compound; space group; system; method; remark; result; measured
CClF3 (11-20) surface; R3m; -; r²SCAN+rVV10; -; surface energy 0.08 J/m2; -
β-V2O5; P21/m; -; r²SCAN+U+rVV10; -; calculated min. direct gap 2.20 eV; V2O5 (Pmmn): smallest direct gap 2.3 eV (powder, diffuse reflectance)
Sc2SiSe; I41/amd; -; HSE06 hybrid DFT; -; calculated band gap Eg 0.00 eV; -
HfIr; Cmcm; -; r2SCAN meta-GGA; -; "D_calc 17.33 g cm⁻³; decomposition energy ΔEd (compound minus competing phases) 57 meV per atom; cohesive energy (E_coh) 7.74 eV atom⁻¹; density of states at the Fermi level 0.51 per eV per atom"; -
Ba2TaO4; Pnma; -; r2SCAN meta-GGA; -; "hyperbolic bandwidth 0.00 eV; C* (CIE L*C*h) 2; CIELAB L* 41; red–green coordinate a* 2; yellowness (b*) 1; flat-surface absorptance averaged over the solar spectrum 85 %"; -
behierite (TaBO4); -; temperature: 300; Boltzmann equation in r²SCAN; -; "average lattice thermal conductivity at 300 K (r2SCAN) 46.0 W/mK; minimum over directions of the lattice thermal conductivity κl at 300 K from r2SCAN Boltzmann transport 43.10 W/mK; lattice thermal conductivity anisotropy ratio κ_max/κ_min at 300 K (BTE, r2SCAN) 1.20; r2SCAN Boltzmann-equation mean phonon linewidth relative to frequency at 300 K 0.65 %; ratio of coherence conductivity κc to total lattice thermal conductivity κL at 300 K (BTE with the r2SCAN functional) 0.98 %"; -
Cs2PbGe; I-4c2; -; r2SCAN meta-GGA; -; heat of formation -0.34 eV atom⁻¹; -
SnSi; P6_3mc; start: r²SCAN; G₀W₀@r²SCAN; -; "minimum direct G0W0 band gap (r2SCAN starting point) 0.82 eV; smallest vertical gap minus band gap by single-shot GW on r2SCAN orbitals 0.00 eV"; -
Cd6Sn5As12; I-43m; -; r²SCAN+rVV10; -; magnetization M 0.00 μ_B/atom; -
HfSnS3; Pnma; -; HSE06+D3, of the electrons alone, at long wavelengths; -; "n 2.873; optical birefringence 0.159"; -
MgTiMoO6; P3; -; r²SCANh; -; static dielectric constant 24.0; -
trirutile Ta2VO6; -; temperature: 300, grain: 50; Boltzmann equation in PET-OMat, on a structure that the potential relaxed and DFT didn't; without scattering by spins; "MLIP-BTE κl ∥ b at 300 K 8.47 W/mK; lattice thermal conductivity along [001] at 300 K obtained by solving the BTE with MLIP force constants 6.83 W/mK; mean LTC in 50 nm grains at 300 K from Boltzmann transport calculations using a machine-learned force field 4.50 W/mK"; -
Cs2K2PdPtC4; P4_12_12; -; r2SCAN meta-GGA; -; magnetization M 0.00 μ_B/atom; -
Ti4Os3; I4/mmm; -; r2SCAN meta-GGA; -; "rms Fermi velocity 4.05 10⁵ m/s; ωp,a 3.97 eV; plasma frequency ωp along b 3.97 eV; ωp (E ∥ c) 2.59 eV"; -
LaBiO2S; Cmcm; -; HSE06 hybrid DFT; -; V/N 18.4 Å³/atom; -
LiNbO3-type ZnTiO3; R3c; -; r²SCAN+U, at 0 K, by one route; -; Psp 91.2 μC/cm²; -